Computed values

NiRh2Ge in P4/mmm, tetragonal
functional: HSE
min. optical phonon freq. at Γ (imag. as negative): 120.4 1/cm

CuNaS in P-6m2, hexagonal
functional: SG4
bulk modulus K: 52 GPa

SnTi2O6 in P-31m, trigonal
functional: SevenNet-l3i5 (machine-learned potential)
ΔH_f: -2.5 eV/atom

VW4C5 in P-6m2, hexagonal
functional: GGA-PBEsol
bulk modulus K: 383 GPa

TaTiGe in P4/nmm, tetragonal
functional: r²SCAN+SOC
near-Fermi-level density of states (DOS, window half-width ≈ 0.2 eV): 0.497 states/eV per atom

Rh2LaB2O in I4/mmm, tetragonal, +3% shear, axes [110] and [001]
functional: r²SCAN+SOC
near-Fermi-level density of states (DOS, window half-width ≈ 0.2 eV): 0.336 states/eV per atom
E_strain: 3.285 meV atom⁻¹
σ_shear: 2.760 GPa

Al5GaAs6 in P3m1, trigonal
functional: M06-2X
calculated direct band gap: 4.738 eV

RuNbAs in F-43m, cubic
functional: GGA-PBEsol
min. optical phonon freq. at Γ (imag. as negative): 201.5 1/cm
one-third of the trace of the high-frequency dielectric tensor: 22.28
orientationally averaged refractive index in the long-wavelength limit: 4.720
birefringence n_∥ − n_⊥ relative to the optic axis: 0.000

CoPt2 in Immm
functional: HSE12s
magnetization M: 1.0 Bohr magnetons per atom

PbLaO2Br in I4mm, tetragonal, (001) biaxial strain, ε_∥ = +2%, ε_⊥ = 0
functional: MACE-MPA-0 (machine-learned potential)
E_strain: 7.176 meV atom⁻¹
mean in-plane normal stress in the tension-positive convention: 2.435 GPa

SnZnSSe in R-3m, rhombohedral
functional: r²SCAN
remark: without LO-TO splitting
highest Γ-point phonon frequency: 253 1/cm

Ta3C2 in R-3c, rhombohedral
functional: PET-OMAD-S (machine-learned potential)
min. optical phonon freq. at Γ (imag. as negative): 135.0 1/cm

RbK3N4F2 in Cm
functional: GGA-PBEsol
min. optical phonon freq. at Γ (imag. as negative): 73.26 1/cm

AlRhMo in I4mm, tetragonal
functional: DFT-LDA
mean atomic volume: 14 Å3/atom

BaAlZn2Ga2 in P-3m1, on the lattice of BaMgZn2Ga2
functional: PBEsol+D3(BJ)
near-Fermi-level density of states (DOS, window half-width ≈ 0.2 eV): 0.455 states/eV per atom

Cd2ZnC3N6 in C2/m, monoclinic, under 16 GPa
functional: PET-MAD-S 1.6 (machine-learned potential)
mean atomic volume: 11 Å3/atom

CdCu2SiSe4 in I-42m
functional: DFT-LDA
calculated energy gap: 0.4 eV

Ga3AgAs2Se2 in P-4m2, tetragonal, (110) biaxial strain, ε = +1.2%
functional: GGA-PBEsol
mean atomic volume: 24 Å3/atom

ZrTe in P4/nmm, tetragonal, (001) biaxial strain, ε_∥ = +2.4%, ε_⊥ = 0
functional: optB88-vdW
E_strain: 18.56 meV atom⁻¹
mean in-plane normal stress in the tension-positive convention: 4.468 GPa

In2TlKCl4 in P2/m, monoclinic
functional: GGA-PBEsol
elastic Debye temperature θ_D: 140.3 K

Zn3Mg2SSe4 in Cm, monoclinic
functional: HSE
mean Mg–neighbor distance (4 nearest neighbors): 2.538 Å

SiGe in P-6m2, hexagonal
functional: r²SCAN
min. optical phonon freq. at Γ (imag. as negative): 57.10 1/cm
direction-averaged lattice contribution to the thermal conductivity at 300 K: 45.84 W/m·K
lattice contribution to the thermal conductivity normal to the c axis at 300 K: 55.32 W/m·K
c-axis component of the lattice thermal conductivity tensor at 300 K: 26.87 W/m·K
mean κ_lat of the monoisotopic crystal at T = 300 K: 50.99 W/m·K

ZrNi6Si4 in P-6m2
functional: HSE
mean atomic volume: 12 Å3/atom

Ga2CaSiN4 in I-42m, tetragonal
functional: SevenNet-l3i5 (machine-learned potential)
ΔH_f: -0.8 eV/atom

MgInAlTe4 in I-4
functional: GGA-PBEsol
remark: without LO-TO splitting
highest Γ-point phonon frequency: 312 1/cm

Zn2Sc in P-62m, hexagonal
functional: HSEsol
calculated energy gap: 0.0 eV

Zn4CaSe4Te in Imm2, orthorhombic, +3% shear, axes [100] and [010]
functional: r²SCAN
static relative permittivity: 10

Na3H2F in Immm, at 1.5 GPa
functional: r²SCAN
remark: without LO-TO splitting
highest Γ-point phonon frequency: 904 1/cm

Sn3Zr8Ge in P422, tetragonal
functional: DFT-LDA
near-Fermi-level density of states (DOS, window half-width ≈ 0.4 eV): 0.635 states/eV per atom

Sn2Cu2Sr in C2/m, monoclinic
functional: r²SCAN
lattice parameter along the a axis: 11.27 Å
unit-cell edge length b: 4.319 Å
c-axis length: 4.834 Å
ρ: 6.716 g/cm³
nearest-neighbor distance averaged over all atoms: 2.713 Å
angle between the a and c axes of the conventional cell: 108.1 deg
lab value: a = 11.197, b = 4.322, c = 4.859 Å (single crystal, diffraction, on the paper's own axes)

MoNb2Sc in Immm, orthorhombic
functional: GGA-PBEsol
isotropic Poisson ratio (VRH): 0.336
longitudinal wave speed c_L in a polycrystal: 5.278 km/s
shear sound speed (polycrystalline): 2.624 km/s
elastic Debye temperature θ_D: 335.7 K

NbTa3AsP3 in Cm, monoclinic
functional: GGA-PBEsol
mean atomic volume: 16 Å3/atom